Relaxed structures from a DFT study of interstitial Ti in Sb2S3 (Pnma)

They can include metastable forms and reference structures, such as a clean host or a free molecule. Learned potentials proposed many of the starting structures, and made any amorphous part.

A periodic cell (S36Sb24Ti, charge +1, net moment 1 μB), relaxed in DD-RSH-CAM with forces of up to 0.11 eV/Å left:
61
Lattice="0 0 -11.2231 0 -11.4668 0 -11.522 0 0" pbc="T T T"
Sb -2.094 -6.934 -10.627
Sb -9.749 -6.966 -10.485
Sb -5.906 -6.942 -10.477
S -1.933 -1.416 -10.151
S -9.598 -1.417 -10.065
S -5.772 -1.471 -10.009
S -2.067 -9.188 -9.668
S -9.753 -9.228 -9.547
S -5.942 -9.18 -9.506
S -0.243 -6.388 -8.876
S -3.936 -6.35 -8.848
Sb -7.684 -2.543 -8.793
Sb -3.828 -2.533 -8.836
Sb -0.021 -2.439 -8.843
S -7.871 -6.28 -8.693
Sb -3.938 -8.375 -7.322
Sb -0.312 -8.441 -7.275
S -3.71 -0.552 -7.318
S -7.654 -0.535 -7.287
S 0 -0.455 -7.319
Sb -7.632 -8.229 -7.133
S -5.654 -3.36 -6.543
S -1.663 -3.458 -6.27
S -9.789 -3.272 -6.266
S -2.136 -7.24 -6.063
Sb -10.696 -6.175 -6.093
S -5.674 -7.216 -6.042
Sb -1.806 -1.058 -5.589
Sb -5.618 -1.125 -5.509
Sb -9.403 -0.943 -5.472
S -8.659 -7.035 -5.171
Sb -3.742 -4.452 -4.782
Sb -7.673 -4.3 -4.725
S -3.943 -10.019 -4.591
S -0.125 -9.858 -4.619
S -7.794 -10.079 -4.545
Ti -11.483 -3.879 -4.536
S -3.834 -2.222 -3.787
S -7.619 -2.002 -3.769
S -11.498 -1.901 -3.55
Sb -5.87 -8.99 -3.288
Sb -2.055 -8.875 -3.35
Sb -9.672 -8.977 -3.152
S -1.649 -4.989 -3.199
S -9.736 -4.878 -3.169
S -5.778 -5.123 -3.074
S -9.708 -11.023 -1.75
S -5.892 -10.981 -1.799
S -2.07 -10.884 -1.831
Sb -5.735 -3.182 -1.524
Sb -1.866 -3.114 -1.491
Sb -9.578 -3.055 -1.413
S -4.085 -8.055 -1.075
S -0.088 -8.078 -1.095
S -7.826 -8.093 -1.049
S -3.807 -4.252 -0.296
S -11.482 -4.191 -0.227
S -7.683 -4.239 -0.242
Sb -3.987 -10.317 -0.131
Sb -7.855 -10.305 -0.003
Sb -0.16 -10.296 -0.045

A periodic cell (S36Sb24Ti), relaxed in DD-RSH-CAM:
61
Lattice="0 0 -11.2231 0 -11.4668 0 -11.522 0 0" pbc="T T T"
Sb -2.144 -6.952 -10.65
Sb -9.803 -6.995 -10.472
Sb -5.954 -6.96 -10.424
S -9.601 -1.423 -10.052
S -1.92 -1.429 -10.133
S -5.78 -1.485 -9.999
S -2.108 -9.226 -9.726
S -5.895 -9.239 -9.553
S -9.762 -9.241 -9.533
S -0.347 -6.393 -8.943
S -3.941 -6.364 -8.848
Sb -3.834 -2.526 -8.81
Sb -0.003 -2.451 -8.821
S -7.807 -6.317 -8.7
Sb -7.699 -2.526 -8.746
Sb -3.896 -8.354 -7.26
S -3.718 -0.557 -7.292
S -7.663 -0.513 -7.267
S 0.001 -0.458 -7.297
Sb -0.318 -8.318 -7.073
Sb -7.614 -8.238 -7.04
Sb -10.446 -5.958 -6.468
S -5.666 -3.352 -6.535
S -1.677 -3.471 -6.292
S -9.744 -3.187 -6.267
S -5.649 -7.196 -6.02
S -2.195 -7.133 -5.987
Sb -5.653 -1.118 -5.497
Sb -1.798 -1.091 -5.543
Sb -9.472 -0.873 -5.446
S -8.693 -7.059 -5.15
Sb -3.76 -4.457 -4.769
Sb -7.688 -4.305 -4.722
S -7.782 -10.067 -4.558
S -3.945 -10.011 -4.572
S -0.123 -9.827 -4.637
Ti -11.492 -3.983 -4.595
S -3.831 -2.222 -3.779
S -7.629 -2.019 -3.748
S -11.461 -1.945 -3.622
Sb -2.077 -8.885 -3.296
Sb -9.665 -8.961 -3.171
Sb -5.874 -8.976 -3.245
S -1.658 -5.008 -3.208
S -9.741 -4.918 -3.185
S -5.77 -5.119 -3.068
S -9.708 -11.028 -1.777
S -5.937 -10.996 -1.813
S -2.019 -10.92 -1.847
Sb -5.74 -3.167 -1.524
Sb -9.574 -3.081 -1.455
Sb -1.851 -3.11 -1.496
S -4.082 -8.133 -1.157
S -0.079 -8.082 -1.084
S -7.833 -8.09 -1.045
S -7.679 -4.247 -0.265
S -3.788 -4.234 -0.308
S -11.477 -4.199 -0.241
Sb -3.972 -10.335 -0.103
Sb -7.848 -10.318 -0.031
Sb -0.15 -10.307 -0.041

A periodic cell (S36Sb24Ti, charge -1, net moment 1 μB), relaxed in DD-RSH-CAM:
61
Lattice="0 0 -11.2231 0 -11.4668 0 -11.522 0 0" pbc="T T T"
Sb -11.468 -10.342 -11.168
Sb -7.697 -10.341 -11.178
Sb -3.818 -10.266 -11.131
S -9.645 -1.292 -10.618
Sb -9.587 -7.004 -10.444
Sb -5.739 -6.894 -10.319
Sb -1.889 -6.896 -10.314
S -1.873 -1.485 -10.175
S -5.775 -1.438 -10.215
S -9.584 -9.237 -9.447
S -5.747 -9.171 -9.391
S -1.918 -9.173 -9.379
Sb -7.067 -3.418 -9.369
Sb -0.571 -3.461 -9.307
Sb -3.845 -2.733 -9.288
S -11.462 -6.373 -8.641
S -7.691 -6.359 -8.648
S -3.826 -6.27 -8.607
Ti -9.575 -2.017 -8.48
S -3.847 -0.615 -7.413
S -11.278 -0.506 -7.29
S -7.887 -0.545 -7.287
Sb -3.792 -8.302 -7.123
Sb -11.476 -8.353 -7.012
Sb -7.634 -8.334 -7.03
S -1.879 -3.446 -6.557
S -5.792 -3.459 -6.511
S -9.582 -3.346 -6.361
S -9.558 -7.165 -5.872
S -5.72 -7.192 -5.867
S -1.871 -7.192 -5.874
Sb -5.742 -1.144 -5.761
Sb -1.88 -1.142 -5.802
Sb -9.587 -0.983 -5.458
Sb -3.828 -4.501 -4.861
Sb -7.636 -4.519 -4.781
Sb -0.006 -4.511 -4.762
S -3.848 -9.993 -4.47
S -11.513 -9.899 -4.442
S -7.705 -9.905 -4.437
S -3.832 -2.255 -3.868
S -0.07 -2.287 -3.757
S -7.582 -2.308 -3.733
Sb -5.743 -8.92 -3.169
Sb -1.954 -8.926 -3.163
Sb -9.605 -8.766 -3.159
S -5.675 -5.17 -3.069
S -1.96 -5.168 -3.064
S -9.594 -5.131 -3.041
S -5.732 -10.927 -1.692
S -1.919 -10.939 -1.692
S -9.597 -10.817 -1.743
Sb -5.695 -3.084 -1.723
Sb -1.922 -3.102 -1.68
Sb -9.588 -2.994 -1.639
S -11.52 -8.033 -0.911
S -7.648 -8.042 -0.92
S -3.821 -8.031 -0.898
S -7.649 -4.279 -0.45
S -11.514 -4.281 -0.409
S -3.799 -4.232 -0.318

A periodic cell (S36Sb24Ti, charge -2), relaxed in DD-RSH-CAM:
61
Lattice="0 0 -11.2231 0 -11.4668 0 -11.522 0 0" pbc="T T T"
Sb -0.084 -10.244 -11.219
Sb -2.111 -6.884 -10.649
Sb -9.877 -6.947 -10.433
Sb -5.963 -6.938 -10.387
S -1.939 -1.248 -10.412
S -6.01 -1.287 -10.302
S -9.573 -1.361 -10.219
S -2.107 -9.167 -9.739
S -5.937 -9.221 -9.554
S -9.76 -9.207 -9.541
Sb -7.719 -2.459 -9.07
Sb -3.449 -2.612 -8.969
S -3.965 -6.362 -8.856
S -0.341 -6.328 -8.944
Sb -0.499 -2.594 -8.855
S -7.812 -6.289 -8.658
S -0.145 -0.58 -7.378
Sb -3.906 -8.4 -7.283
S -7.61 -0.564 -7.275
S -3.613 -0.64 -7.329
Sb -7.658 -8.22 -7.041
Sb -0.338 -8.518 -6.85
S -5.54 -3.454 -6.5
Sb -10.533 -6.066 -6.364
S -9.797 -3.275 -6.204
S -1.647 -3.55 -6.079
S -5.647 -7.232 -6.048
S -2.221 -7.152 -6.028
Sb -5.557 -1.187 -5.608
Sb -1.771 -1.096 -5.568
Sb -9.329 -0.975 -5.453
S -8.63 -7.018 -5.115
S -0.241 -9.902 -4.652
Sb -3.829 -4.464 -4.719
S -3.964 -10.005 -4.591
Sb -7.691 -4.315 -4.649
S -7.803 -10.054 -4.524
Ti -11.425 -4.003 -4.446
S -7.609 -1.957 -3.797
S -3.854 -2.258 -3.689
S -11.447 -1.975 -3.455
Sb -2.12 -8.861 -3.338
Sb -5.884 -8.926 -3.24
Sb -9.544 -8.881 -3.064
S -1.615 -5.102 -3.136
S -9.648 -4.908 -3.079
S -5.844 -5.095 -2.987
S -5.899 -10.972 -1.851
S -2.011 -10.851 -1.856
S -9.727 -11.001 -1.788
Sb -1.824 -3.12 -1.635
Sb -5.758 -3.082 -1.379
Sb -9.565 -2.952 -1.287
S -7.838 -8.12 -1.208
S -4.096 -8.08 -1.163
S -0.073 -8.012 -1.055
S -11.478 -4.165 -0.25
S -3.797 -4.216 -0.296
S -7.679 -4.258 -0.171
Sb -7.774 -10.448 -0.07
Sb -3.908 -10.295 -0.118

A periodic cell (S36Sb24Ti, charge -3, net moment 1 μB), relaxed in DD-RSH-CAM:
61
Lattice="0 0 -11.2231 0 -11.4668 0 -11.522 0 0" pbc="T T T"
Sb -11.439 -10.342 -11.103
Sb -7.702 -10.349 -11.12
Sb -3.81 -10.263 -11.064
S -9.621 -1.323 -10.672
Sb -9.568 -6.975 -10.416
S -5.777 -1.559 -10.27
Sb -5.734 -6.856 -10.228
Sb -1.855 -6.831 -10.203
S -1.94 -1.617 -10.237
Sb -7.18 -3.532 -9.466
S -9.574 -9.249 -9.398
Sb -0.485 -3.552 -9.393
S -5.729 -9.171 -9.326
S -1.899 -9.162 -9.31
Sb -3.886 -2.672 -9.072
S -11.441 -6.415 -8.537
S -7.677 -6.406 -8.548
S -3.816 -6.288 -8.51
Ti -9.573 -2.03 -8.505
S -3.897 -0.537 -7.575
S -11.233 -0.506 -7.416
S -7.927 -0.521 -7.405
Sb -3.78 -8.362 -7.073
Sb -11.454 -8.45 -6.997
Sb -7.628 -8.423 -6.996
S -1.835 -3.359 -6.763
S -5.892 -3.392 -6.684
S -9.582 -3.344 -6.42
Sb -5.805 -1.105 -5.861
Sb -1.881 -1.115 -5.869
S -9.544 -7.254 -5.833
S -5.716 -7.261 -5.827
S -1.844 -7.275 -5.834
Sb -9.605 -0.997 -5.501
Sb -3.816 -4.465 -5.026
Sb -7.584 -4.391 -4.796
Sb -0.063 -4.425 -4.767
S -3.838 -10.014 -4.404
S -11.506 -9.937 -4.356
S -7.689 -9.935 -4.352
S -3.82 -2.109 -4.303
S -0.152 -2.152 -3.91
S -7.546 -2.169 -3.849
S -9.646 -5.092 -3.161
S -5.525 -5.011 -3.178
S -2.097 -5.018 -3.173
Sb -5.731 -8.913 -3.12
Sb -1.946 -8.919 -3.121
Sb -9.598 -8.754 -3.12
S -9.583 -10.797 -1.686
S -5.712 -10.919 -1.628
S -1.913 -10.923 -1.628
Sb -5.269 -2.982 -1.6
Sb -2.341 -2.978 -1.554
Sb -9.617 -3.09 -1.5
S -7.634 -8.044 -0.854
S -11.5 -8.034 -0.848
S -3.808 -8.031 -0.821
S -7.788 -4.432 -0.464
S -11.391 -4.445 -0.403
S -3.816 -4.446 -0.135

A periodic cell (S36Sb24Ti, charge -4), relaxed in DD-RSH-CAM:
61
Lattice="0 0 -11.2231 0 -11.4668 0 -11.522 0 0" pbc="T T T"
Sb -7.666 -10.145 -11.141
Sb -3.712 -10.048 -11.136
S -9.668 -1.565 -10.27
S -1.958 -1.636 -10.308
S -5.791 -1.544 -10.273
Sb -9.689 -6.79 -10.217
Sb -5.657 -6.783 -10.244
Sb -1.91 -6.393 -10.239
S -5.647 -9.024 -9.33
S -1.923 -9.696 -9.249
S -9.605 -8.991 -9.245
Sb -0.038 -2.778 -9.093
Sb -3.896 -2.748 -9.116
Sb -7.727 -2.65 -9.015
S -7.607 -6.163 -8.483
S -3.677 -6.183 -8.407
S -0.163 -6.177 -8.387
Ti -1.932 -7.822 -7.92
S -3.816 -0.736 -7.569
S -0.055 -0.745 -7.578
S -7.705 -0.575 -7.601
Sb -7.606 -8.293 -7.173
Sb -11.047 -9.265 -6.768
S -9.614 -3.437 -6.807
S -5.777 -3.438 -6.793
Sb -4.304 -9.237 -6.694
S -1.932 -3.535 -6.685
S -9.569 -7.36 -5.88
Sb -9.638 -1.123 -5.9
Sb -5.742 -1.148 -5.881
S -5.707 -7.298 -5.848
Sb -1.92 -1.244 -5.682
S -1.915 -7.047 -5.608
Sb -3.837 -4.639 -5.03
Sb -0.116 -4.636 -5.047
Sb -7.721 -4.546 -4.998
S -7.734 -10.178 -4.726
S -0.191 -10.086 -4.512
S -3.691 -10.06 -4.426
S -7.691 -2.28 -4.11
S -3.868 -2.304 -4.057
S -0.012 -2.307 -4.059
Sb -1.901 -8.567 -3.563
Sb -9.187 -8.673 -3.381
Sb -6.275 -8.711 -3.302
S -9.56 -5.134 -3.242
S -5.805 -5.127 -3.238
S -1.946 -5.077 -3.236
Sb -5.79 -3.107 -1.764
S -9.459 -10.662 -1.664
S -5.977 -10.662 -1.691
Sb -9.535 -3.124 -1.75
Sb -1.898 -3.045 -1.735
S -1.833 -10.685 -1.622
S -3.794 -7.784 -0.753
S -11.466 -7.778 -0.71
S -11.47 -4.221 -0.58
S -3.858 -4.203 -0.562
S -7.668 -7.749 -0.548
S -7.659 -4.247 -0.481
Sb -11.502 -10.106 -0.005

A periodic cell (S36Sb24Ti, charge +3, net moment 1 μB), relaxed in DD-RSH-CAM:
61
Lattice="0 0 -11.2231 0 -11.4668 0 -11.522 0 0" pbc="T T T"
Sb -9.614 -7 -10.603
Sb -5.746 -7.024 -10.433
Sb -1.965 -7.007 -10.423
S -9.607 -1.471 -10.062
S -5.583 -1.291 -10.083
S -2.112 -1.28 -10.075
S -9.626 -9.292 -9.629
S -5.739 -9.323 -9.472
S -1.978 -9.322 -9.494
Ti -3.855 -10.986 -9.263
Sb -3.84 -2.679 -8.996
S -7.677 -6.385 -8.83
S -0.039 -6.386 -8.822
S -3.848 -6.293 -8.717
Sb -11.493 -2.464 -8.712
Sb -7.712 -2.463 -8.719
S -7.634 -0.458 -7.285
S -0.038 -0.454 -7.281
Sb -11.495 -8.297 -7.166
Sb -7.694 -8.298 -7.177
S -3.844 -0.676 -7.234
Sb -3.833 -8.219 -7.095
S -9.599 -3.307 -6.788
S -5.765 -3.418 -6.499
S -1.887 -3.413 -6.502
S -9.596 -7.132 -6.013
S -5.805 -7.141 -5.95
S -1.857 -7.149 -5.935
Sb -9.589 -1.095 -5.663
Sb -5.848 -1.216 -5.406
Sb -1.799 -1.214 -5.399
Sb -3.816 -4.504 -4.909
S -3.88 -9.883 -4.69
Sb -11.515 -4.576 -4.749
Sb -7.635 -4.578 -4.748
S -11.51 -9.987 -4.62
S -7.765 -9.991 -4.631
S -11.463 -2.281 -3.852
S -7.718 -2.287 -3.852
S -3.83 -2.321 -3.802
Sb -5.825 -8.831 -3.463
Sb -1.93 -8.831 -3.449
Sb -9.631 -8.926 -3.32
S -5.768 -5.198 -3.1
S -1.873 -5.19 -3.099
S -9.584 -5.149 -3.032
S -5.824 -10.995 -2.083
S -1.914 -10.996 -2.079
S -9.623 -10.96 -1.82
Sb -5.752 -3.222 -1.57
Sb -1.872 -3.222 -1.562
Sb -9.571 -3.216 -1.405
S -3.87 -8.025 -1.289
S -7.655 -8.107 -1.017
S -0.061 -8.111 -1.034
Sb -3.872 -10.351 -0.768
S -3.812 -4.272 -0.289
S -7.614 -4.273 -0.224
S -0.001 -4.274 -0.221
Sb -7.763 -10.354 -0.071
Sb -11.509 -10.346 -0.069

A periodic cell (S36Sb24Ti, charge +2), relaxed in DD-RSH-CAM with forces of up to 0.14 eV/Å left:
61
Lattice="0 0 -11.2231 0 -11.4668 0 -11.522 0 0" pbc="T T T"
Sb -11.491 -10.224 -11.178
Sb -7.693 -10.235 -11.211
Sb -9.498 -6.902 -10.509
Sb -5.68 -6.923 -10.36
Sb -1.78 -6.928 -10.422
S -1.743 -1.293 -10.338
S -5.791 -1.434 -10.239
S -9.71 -1.503 -10.067
S -9.545 -9.157 -9.505
S -1.851 -9.2 -9.497
S -5.672 -9.176 -9.417
Ti -3.73 -0.775 -9.381
Sb -4.582 -3.429 -9.333
Sb -0.114 -2.525 -8.855
S -11.443 -6.258 -8.725
S -7.624 -6.258 -8.713
S -3.711 -6.305 -8.674
Sb -7.919 -2.565 -8.683
S -7.707 -0.489 -7.348
S -0.102 -0.513 -7.338
Sb -7.618 -8.256 -7.186
Sb -11.437 -8.23 -7.171
S -3.837 -0.321 -7.236
Sb -3.764 -8.309 -7.129
S -9.622 -3.336 -6.728
S -5.784 -3.379 -6.587
S -1.993 -3.413 -6.556
S -9.522 -7.163 -5.916
S -5.693 -7.185 -5.927
S -1.817 -7.167 -5.895
Sb -9.704 -1.087 -5.684
Sb -5.901 -1.178 -5.518
Sb -1.898 -1.192 -5.501
Sb -3.903 -4.5 -4.952
Sb -0.151 -4.567 -4.881
Sb -7.761 -4.58 -4.811
S -7.643 -10.017 -4.557
S -3.808 -9.912 -4.559
S -11.489 -10.019 -4.519
S -11.518 -2.276 -3.945
S -7.72 -2.282 -3.882
S -3.898 -2.304 -3.851
Sb -9.56 -8.956 -3.259
Sb -5.744 -8.86 -3.348
Sb -1.874 -8.836 -3.327
S -5.831 -5.207 -3.157
S -1.936 -5.169 -3.149
S -9.644 -5.119 -3.127
S -5.713 -10.908 -1.831
S -1.89 -10.884 -1.824
S -9.521 -10.928 -1.726
Sb -5.864 -3.188 -1.739
Sb -1.856 -3.165 -1.642
Sb -9.618 -3.185 -1.51
S -11.45 -7.999 -0.992
S -7.608 -7.999 -0.956
S -3.792 -7.991 -1.045
S -3.831 -4.283 -0.449
Sb -3.811 -10.268 -0.326
S -0.025 -4.286 -0.317
S -7.693 -4.234 -0.315

A periodic cell (S36Sb24Ti), relaxed in DD-RSH-CAM with forces of up to 0.16 eV/Å left:
61
Lattice="0 0 -11.2231 0 -11.4668 0 -11.522 0 0" pbc="T T T"
Sb -2.08 -6.921 -10.647
Sb -9.742 -6.954 -10.49
Sb -5.888 -6.936 -10.503
S -1.929 -1.362 -10.119
S -5.792 -1.464 -10.043
S -9.622 -1.372 -10.019
S -2.063 -9.178 -9.691
S -9.749 -9.225 -9.566
S -5.939 -9.169 -9.52
S -3.927 -6.351 -8.866
S -0.236 -6.401 -8.883
Sb -7.692 -2.505 -8.777
Sb -3.845 -2.459 -8.786
Sb -0.04 -2.4 -8.8
S -7.875 -6.287 -8.695
Sb -3.933 -8.389 -7.354
Sb -0.287 -8.489 -7.315
S -7.659 -0.515 -7.271
S -3.775 -0.491 -7.314
Sb -7.624 -8.247 -7.155
S -0.007 -0.456 -7.232
S -5.662 -3.345 -6.569
S -1.74 -3.368 -6.288
S -9.751 -3.291 -6.309
S -2.119 -7.269 -6.097
S -5.666 -7.224 -6.073
Sb -10.695 -6.271 -6.079
Sb -5.647 -1.098 -5.595
Sb -9.474 -1.006 -5.414
Sb -1.786 -1.033 -5.409
S -8.619 -7.063 -5.174
Sb -3.695 -4.43 -4.8
Sb -7.67 -4.321 -4.671
S -3.954 -10 -4.585
S -0.118 -9.856 -4.607
Ti -11.463 -4.029 -4.613
S -7.781 -10.099 -4.522
S -3.838 -2.232 -3.762
S -7.638 -2.03 -3.738
S -11.516 -1.871 -3.642
Sb -2.055 -8.855 -3.362
Sb -5.88 -8.966 -3.306
S -1.696 -5.047 -3.179
Sb -9.653 -8.973 -3.15
S -5.777 -5.143 -3.051
S -9.668 -4.918 -3.099
S -9.701 -11.023 -1.752
S -5.883 -10.958 -1.804
S -2.077 -10.872 -1.843
Sb -5.731 -3.195 -1.517
Sb -1.865 -3.136 -1.533
Sb -9.559 -3.067 -1.432
S -0.089 -8.072 -1.104
S -4.082 -8.046 -1.069
S -7.821 -8.088 -1.049
S -3.795 -4.246 -0.294
S -11.483 -4.184 -0.235
S -7.686 -4.226 -0.218
Sb -3.986 -10.323 -0.137
Sb -0.155 -10.295 -0.06
Sb -7.852 -10.313 -0.017

A periodic cell (S36Sb24Ti, charge -2, net moment 2 μB), relaxed in DD-RSH-CAM:
61
Lattice="0 0 -11.2231 0 -11.4668 0 -11.522 0 0" pbc="T T T"
Sb -5.646 -6.913 -10.474
Sb -1.824 -6.816 -10.542
S -1.967 -1.222 -10.394
Sb -9.652 -6.837 -10.326
S -9.545 -1.334 -10.266
S -5.973 -1.272 -10.281
S -1.952 -9.108 -9.668
S -9.682 -9.186 -9.602
S -5.893 -9.136 -9.537
Sb -7.696 -2.467 -9.102
Sb -0.531 -2.721 -8.992
Sb -3.506 -2.64 -9.049
S -3.818 -6.296 -8.807
S -0.058 -6.203 -8.823
S -7.858 -6.219 -8.624
S -3.66 -0.665 -7.368
S -0.157 -0.694 -7.357
S -7.711 -0.576 -7.304
Sb -3.834 -8.33 -7.193
Sb -7.717 -8.211 -7.114
Sb -11.479 -9.137 -6.931
S -5.623 -3.468 -6.533
S -9.886 -3.443 -6.222
S -5.716 -7.222 -6.071
S -1.705 -3.593 -6.097
Sb -11.159 -6.546 -5.842
S -2.374 -7.037 -5.739
Sb -5.656 -1.215 -5.642
Sb -1.881 -1.126 -5.605
Sb -9.445 -1.105 -5.529
S -8.75 -6.957 -5.25
S -3.918 -10.013 -4.665
Sb -3.818 -4.47 -4.722
Sb -7.761 -4.364 -4.669
S -0.249 -10.019 -4.623
S -7.733 -10.024 -4.537
Ti -11.472 -3.976 -4.429
S -7.656 -1.979 -3.84
S -3.929 -2.229 -3.679
Sb -2.101 -8.775 -3.479
S -0.005 -1.964 -3.479
Sb -5.847 -8.933 -3.305
S -1.697 -5.042 -3.102
S -9.731 -4.883 -3.077
Sb -9.464 -8.843 -3.049
S -5.901 -5.127 -2.956
S -2.048 -10.793 -1.862
S -9.657 -10.974 -1.801
S -5.769 -10.928 -1.828
Sb -1.921 -3.019 -1.651
Sb -5.801 -3.102 -1.48
S -7.753 -8.113 -1.273
Sb -9.585 -2.869 -1.237
S -0.038 -7.969 -1.118
S -4 -7.939 -1.03
S -3.836 -4.189 -0.313
S -0.042 -4.093 -0.269
S -7.75 -4.225 -0.188
Sb -7.735 -10.392 -0.063
Sb -3.846 -10.232 -0.113
Sb -0.091 -10.181 -0.077

A periodic cell (S36Sb24Ti, charge -2), relaxed in DD-RSH-CAM with forces of up to 0.16 eV/Å left:
61
Lattice="0 0 -11.2231 0 -11.4668 0 -11.522 0 0" pbc="T T T"
Sb -2.13 -6.919 -10.623
S -1.997 -1.258 -10.478
Sb -5.931 -6.876 -10.285
Sb -9.588 -6.744 -10.292
S -9.56 -1.379 -10.272
S -5.97 -1.248 -10.333
S -9.737 -9.091 -9.571
S -1.927 -9.091 -9.576
S -5.806 -9.194 -9.547
Sb -7.661 -2.484 -9.162
Sb -0.579 -2.734 -8.985
Sb -3.515 -2.603 -9.033
S -3.95 -6.292 -8.753
S -11.486 -5.876 -8.75
S -7.795 -6.367 -8.56
S -0.212 -0.748 -7.409
S -3.691 -0.648 -7.405
S -7.739 -0.612 -7.297
Sb -10.86 -9.299 -7.066
Sb -3.845 -8.301 -7.134
Sb -7.923 -8.627 -6.73
S -5.608 -3.475 -6.546
Sb -11.356 -6.573 -6.391
S -9.926 -3.486 -6.295
S -1.782 -3.56 -6.111
S -5.617 -7.229 -5.858
S -2.251 -6.95 -5.834
Sb -1.944 -1.112 -5.667
Sb -5.77 -1.251 -5.581
Sb -9.521 -1.171 -5.556
S -8.764 -6.986 -5.161
Sb -3.898 -4.501 -4.766
Sb -7.829 -4.492 -4.726
S -3.871 -9.967 -4.606
S -7.729 -10.022 -4.488
S -0.026 -9.776 -4.537
Ti -11.499 -3.986 -4.485
S -7.691 -2.013 -3.891
S -3.966 -2.266 -3.668
Sb -5.762 -8.74 -3.493
S -11.521 -1.984 -3.539
Sb -1.985 -8.78 -3.317
S -1.671 -5.081 -3.164
S -9.769 -4.92 -3.153
Sb -9.55 -8.734 -2.974
S -5.958 -5.157 -3
S -1.98 -10.798 -1.852
S -9.626 -10.908 -1.78
S -5.732 -10.775 -1.825
Sb -1.919 -3.087 -1.658
Sb -5.783 -3.123 -1.57
Sb -9.618 -2.865 -1.19
S -7.754 -7.99 -1.065
S -0.069 -7.961 -1.115
S -3.884 -7.9 -0.993
S -3.833 -4.233 -0.387
S -0.034 -4.163 -0.303
S -7.759 -4.232 -0.199
Sb -7.562 -10.324 -0.08
Sb -3.82 -10.209 -0.052
Sb -0.011 -10.184 -0.064

A periodic cell (S36Sb24Ti, net moment 2 μB), relaxed in HSE06 with forces of up to 0.11 eV/Å left:
61
Lattice="0 0 -11.2231 0 -11.4668 0 -11.522 0 0" pbc="T T T"
Sb -2.076 -6.922 -10.646
Sb -9.736 -6.951 -10.495
Sb -5.888 -6.936 -10.506
S -1.931 -1.369 -10.116
S -5.793 -1.468 -10.04
S -9.622 -1.375 -10.015
S -2.06 -9.175 -9.688
S -9.751 -9.217 -9.565
S -5.937 -9.163 -9.517
S -3.925 -6.356 -8.868
S -0.23 -6.4 -8.885
Sb -7.694 -2.504 -8.779
Sb -3.846 -2.456 -8.786
Sb -0.04 -2.392 -8.799
S -7.879 -6.291 -8.695
Sb -3.927 -8.386 -7.352
Sb -0.293 -8.462 -7.312
S -7.667 -0.53 -7.259
S -3.765 -0.498 -7.306
Sb -7.623 -8.239 -7.154
S -0.013 -0.452 -7.233
S -5.662 -3.339 -6.566
S -1.738 -3.361 -6.292
S -9.752 -3.289 -6.319
S -2.122 -7.267 -6.091
S -5.665 -7.228 -6.077
Sb -10.692 -6.266 -6.071
Sb -5.64 -1.095 -5.595
Sb -9.485 -1.014 -5.404
Sb -1.763 -1.037 -5.394
S -8.63 -7.069 -5.182
Sb -3.686 -4.427 -4.807
Sb -7.674 -4.329 -4.673
S -3.949 -9.999 -4.583
S -0.121 -9.847 -4.607
Ti -11.465 -4.02 -4.617
S -7.779 -10.103 -4.518
S -3.835 -2.238 -3.759
S -7.641 -2.039 -3.74
S -11.516 -1.873 -3.64
Sb -2.055 -8.859 -3.361
Sb -5.878 -8.973 -3.314
Sb -9.655 -8.975 -3.165
S -1.696 -5.052 -3.181
S -5.782 -5.132 -3.052
S -9.678 -4.914 -3.105
S -9.701 -11.012 -1.752
S -5.883 -10.956 -1.805
S -2.078 -10.869 -1.842
Sb -5.731 -3.198 -1.51
Sb -1.854 -3.141 -1.54
Sb -9.573 -3.067 -1.435
S -4.082 -8.05 -1.065
S -0.085 -8.08 -1.105
S -7.823 -8.097 -1.048
S -3.785 -4.246 -0.305
S -11.485 -4.187 -0.233
S -7.698 -4.221 -0.224
Sb -3.987 -10.325 -0.138
Sb -0.16 -10.299 -0.057
Sb -7.85 -10.316 -0.013

A periodic cell (S36Sb24Ti, charge -1, atomic moments summing to 0.7 μB), relaxed in r2SCAN+rVV10:
61
Lattice="0 0 -11.2231 0 -11.4668 0 -11.522 0 0" pbc="T T T"
S -11.478 -4.427 -11.103
Sb -5.783 -6.912 -10.573
Sb -9.655 -6.85 -10.537
Sb -1.91 -6.858 -10.526
S -5.788 -1.484 -10.184
S -1.944 -1.456 -10.055
S -9.627 -1.444 -10.094
S -9.602 -9.179 -9.561
S -5.782 -9.174 -9.577
S -1.955 -9.175 -9.546
S -3.865 -6.257 -8.771
S -7.688 -6.246 -8.775
Sb -7.678 -2.652 -8.827
Sb -3.895 -2.669 -8.771
Sb -0.014 -2.737 -8.83
S -0.007 -6.364 -8.718
S -0.013 -0.568 -7.456
S -7.646 -0.553 -7.443
S -3.92 -0.547 -7.433
Sb -0.001 -8.449 -7.314
Sb -7.645 -8.295 -7.311
Sb -3.861 -8.307 -7.307
S -2.013 -3.438 -6.759
S -9.534 -3.45 -6.736
S -5.772 -3.488 -6.644
S -9.608 -7.28 -6.031
S -1.902 -7.278 -6.034
S -5.75 -7.198 -6.004
Sb -9.6 -1.198 -5.719
Sb -1.966 -1.202 -5.703
Sb -5.774 -1.219 -5.635
Sb -0.021 -4.755 -5.021
Sb -7.71 -4.621 -4.677
Sb -3.871 -4.608 -4.727
S -7.734 -10.011 -4.626
S -3.874 -10.015 -4.633
S -0.051 -10.035 -4.628
S -0.018 -2.363 -4.093
S -3.814 -2.274 -3.981
S -7.729 -2.295 -3.935
Sb -9.655 -8.817 -3.493
Sb -1.964 -8.835 -3.465
Sb -5.807 -8.878 -3.379
S -9.856 -5.222 -3.157
S -1.715 -5.193 -3.164
S -5.75 -5.163 -3.055
Ti -0.035 -3.71 -2.002
S -5.772 -10.945 -1.899
S -1.913 -10.863 -1.863
S -9.661 -10.848 -1.87
Sb -5.749 -2.991 -1.202
Sb -9.071 -2.29 -1.208
Sb -2.5 -2.326 -1.163
S -7.685 -8.015 -1.119
S -3.853 -8.016 -1.103
S -0.016 -7.965 -1.048
S -7.72 -4.262 -0.301
S -3.82 -4.298 -0.253
Sb -7.712 -10.316 -0.174
Sb -3.86 -10.313 -0.168
Sb -0.016 -10.223 -0.055
